{"formula": "AuCuS(111) slab", "sg": "Cmme", "xc": "DFT-r2SCAN", "remark": "perhaps lowered by a distortion", "γ_surf [J/m²]": 0.33}
{"formula": "SnRh6W", "sg": "P4/mmm", "xc": "the Boltzmann equation for a metal (on r2SCAN's electron-phonon coupling, with PBEsol's spin-orbit correction)", "r2SCAN electron mean free path at room temperature, including any spin-orbit correction [nm]": 6.9, "phonon contribution to the electrical resistivity at room temperature at the r2SCAN level, with any spin-orbit coupling (SOC) correction included [uOhm cm]": 19.55, "electrical resistivity of a square nanowire 8 nm wide at room temperature (r2SCAN, with any SOC correction) [uOhm cm]": 31.1, "Drude relaxation time at room temperature (r2SCAN, with any spin-orbit correction) [fs]": 13.5, "maximum-to-minimum directional resistivity ratio": 1.44, "phonon-limited resistivity along the most conductive direction at room temperature [uOhm cm]": 17.56}
{"formula": "Rb2PdCl3F", "sg": "Amm2", "xc": "DFT-HSE06", "calculated E_g [eV]": 3.21}
{"formula": "BeSiSb2", "sg": "I-42d", "xc": "r2SCAN+rVV10", "LTC in the direction of easiest heat flow at room temperature from the phonon Boltzmann equation at the r2SCAN level [W/(m·K)]": 82.12}
{"formula": "Bi2Y3Te", "sg": "I4/mmm", "xc": "DFT-r2SCAN", "bulk elastic modulus [GPa]": 61}
{"formula": "AlNaSi3O8", "sg": "P-1", "experiment": "volume 12.77 Å³/atom (diffraction)", "xc": "a learned potential, at 300 K with vibrations, on a structure that the potential relaxed and DFT didn't", "finite-temperature volume V at room temperature (MLIP, vibrations included) [Å3/atom]": 12.77}
{"formula": "SrGeTeO6", "sg": "P312", "xc": "r2SCAN with independent particles and HSE06's gap, at 589 nm", "double refraction at 589 nm (if that is longer than the direct-gap wavelength)": 0.047, "sub-direct-gap refractive index n(589 nm)": 1.79}
{"formula": "RaSiO3", "sg": "Pm-3m", "xc": "DFT-HSE06", "calculated E_g [eV]": 1.83}